Simulation summary

PBEsol gives SrZnGeS4 (space group I-4, no. 82) a volume of 23 Å³/atom.
r2SCAN gives Ti2WB4 (space group Imm2, no. 44) a volume of 10 Å³/atom.
r2SCAN predicts that Ba2Ca2TlBi (space group P4mm, no. 99) has a volume of 40 Å³/atom.
HSE06+D3 gives HgBeBr4 (space group P-42c, no. 112) a volume of 29 Å³/atom.
r²SCAN+rVV10 gives sodium zirconium chloride (Na2ZrCl6) (space group P212121, no. 19) a volume of 26 Å³/atom.
r2SCAN predicts that La2SbH3 (space group P-3m1, no. 164) has a volume of 19 Å³/atom.
r²SCAN+rVV10 predicts that Y3CI4 (space group C2/m, no. 12) has a volume of 30 Å³/atom.
r2SCAN gives SrMg5As4 (space group P-3m1, no. 164) a volume of 23 Å³/atom.
r²SCAN+rVV10 predicts that Pb2SeI2 (space group R-3m, no. 166) has a volume of 36 Å³/atom.
r²SCAN+rVV10 gives Ba2MgCl6 (space group P-62m, no. 189) a volume of 25 Å³/atom.
r2SCAN predicts that W2MoMn3B4 (space group Amm2) has a volume of 10 Å³/atom.
r2SCAN predicts that K2NaZn3P3 (space group P-6m2, no. 187) has a volume of 23 Å³/atom.
r2SCAN predicts that YPaAl2C3 (space group P2/m, no. 10) has a volume of 14 Å³/atom.
r2SCAN predicts that Li3AuS2 (space group Ibam) has a volume of 17 Å³/atom. In experiments on Li3AuS2 (Ibam), the volume is 17.04 Å³/atom (153 K, diffraction).
r2SCAN gives PbB2O2F4 (space group P1) a volume of 12 Å³/atom.
r2SCAN gives NiAuAl4 (space group I41/amd, no. 141) a volume of 17 Å³/atom.